With r²SCAN+U, we obtain for hexagonal FeKLa₂O₄ [No. 187] a formation energy of -2.7 eV/atom. Calculations on Co4Mn5S8Cl2 [Pmm2] with r²SCAN+rVV10 yield a density of 3.60 g/cm³, an energy above competing phases of 37 meV/atom and a cohesive energy of 4.29 eV/atom. With r²SCAN+U fit to orders, mean field, we obtain for monoclinic MnF₃ (manganese trifluoride) [No. 15] a mean-field Curie temperature by the fit to orders of 216 K. Calculations on hexagonal Co₃Ta [No. 194] with DFT (r2SCAN) yield a formation energy of -0.1 eV/atom. Calculations on NiTeO4 [P21212] with r²SCAN+U yield a theoretical least direct gap of 0.75 eV. With DFT (r2SCAN), we obtain for tetragonal MnSiTh [No. 129] a density of 8.40 g/cm³, a cohesive energy of 5.17 eV/atom and a states at Fermi level of 0.427 per eV per atom. Calculations on monoclinic GeIr [No. 12] (spin-restricted) with DFT (r2SCAN) yield a formation energy of -0.3 eV/atom. Measurements on GeIr (Pnma) find a formation enthalpy of -66.21 kJ/mol (direct synthesis calorimetry). With r²SCAN+D4, we obtain for monoclinic C₃N₃Cl₃ (2,4,6-trichloro-1,3,5-triazine) [No. 15] a volume of 17 Å³/atom. Measurements on C3N3Cl3 (Pmmn) find a volume of 21.63 Å³/atom (diffraction). With DFT (r2SCAN), we obtain for hexagonal InMnNi₄ [No. 186] a net magnetic moment of 1.0 μB/atom. With DFT (r2SCAN), we obtain for tetragonal IrOsSi₂Th [No. 129] a net magnetic moment of 0.0 μB/atom. With DFT-PBE, we obtain for orthorhombic Co₃MnP₂ [No. 31] a formation energy of -0.6 eV/atom. Calculations on vacancy-ordered double perovskite Rb2TeCl6 [Fm-3m] with r²SCANh yield a theoretical least direct gap of 3.55 eV and a density of 3.11 g/cm³. Measurements on it find a density of 3.15 g/cm³ (K2PtCl6 type, 298 K, pycnometry). With DD-r²SCANH with spin-orbit coupling, we obtain for monoclinic GeLi₂Mg₂O₅ [No. 4] a theoretical band gap of 7.5 eV. With DFT (r2SCAN), we obtain for tetragonal CrH₄Rb [No. 123] a net magnetic moment of 0.0 μB/atom. With DFT-PBE, we obtain for rhombohedral MnNiO₆Sb₂ [No. 146] a theoretical band gap of 0.5 eV. With r²SCAN+rVV10, we obtain for Ca3AsCl3 [Pm-3m] a density of 2.68 g/cm³, an energy above competing phases of -26 meV/atom and a cohesive energy of 4.31 eV/atom. Calculations on monoclinic KNH₂ (potassium amide) [No. 11] (gap: G0W0, wavelength: 589, thickness: 500) with r²SCAN with independent particles and G0W0's gap, at long wavelengths yield a long-wave refractive index by independent particles of 1.53 and a long-wave birefringence by independent particles of 0.057. With r²SCAN+U, we obtain for rhombohedral B₂FeO₆V [No. 148] a volume of 9 Å³/atom. Calculations on tetragonal BiO₂ (bismuth tetroxide) [No. 88] with r²SCAN+D4 yield a net magnetic moment of 0.0 μB/atom. With r²SCAN+rVV10, we obtain for LiOH [R3m] a theoretical least direct gap of 5.57 eV. Calculations on monoclinic Al₅Tc₂ [No. 12] with DFT (r2SCAN) yield a volume of 14 Å³/atom. Calculations on hexagonal BMnNdPt₃ [No. 191] with DFT (r2SCAN) yield a volume of 16 Å³/atom. Calculations on orthorhombic LiMn₂P₃Zn₂ [No. 44] with hybrid DFT (HSE06) yield a theoretical band gap of 1.2 eV. Calculations on tetragonal CeCl₄La₃O₄ [No. 99] with r²SCAN+D3 yield a density of 5.49 g/cm³ and an energy above competing phases of -4 meV/atom.